DFT results

| formula | space group | case | method | volume [Å³ per atom] | experiment |
|---|---|---|---|---|---|
| Ge3Si3N8 | R-3m, rhombohedral | -1.2% uniaxial strain along [0001] | DFT (PBEsol) | 9.0 | - |
| Ni2Fe3Cr3C2 | P-4m2, tetragonal | +1.6% uniaxial strain along [110] | PET-OMat-S (machine-learned potential) | 10.7 | - |
| HgPbS2 | R-3m, rhombohedral | - | PET-MAD-S 1.6 (machine-learned potential) | 23.8 | - |
| GeSb2Se2Te2 | Imm2 | - | PET-MAD-S 1.6 (machine-learned potential) | 30.2 | - |
| MgZn2O3 | P63mc | - | DFT (PBEsol) | 11.9 | - |
| RuBiO3 | R3m, rhombohedral | - | DFT (LDA) | 12.1 | - |
| ZrSiS | P4/nmm | +1.6% uniaxial strain along [100] | PET-MAD-S 1.6 (machine-learned potential) | 17.2 | unstrained ZrSiS (P4/nmm): volume 16.86 Å³/atom (diffraction) |
| SnGeSe2 | Pmc2_1, orthorhombic | +0.5% biaxial strain in the (001) plane | DFT (LDA) | 23.9 | - |
| NbZrN2 | Imma, orthorhombic | - | DFT (PBEsol) | 11.1 | - |
| AlB5P6 | Amm2, orthorhombic | - | GFN1-xTB (tight binding) | 17.6 | - |
| MoWN2 | Imm2, orthorhombic | -0.5% uniaxial strain along [010] | DFT (PBEsol) | 9.9 | - |
| Mo (molybdenum) | Im-3m, cubic | - | LAK | 16.3 | volume 15.59 Å³/atom (diffraction) |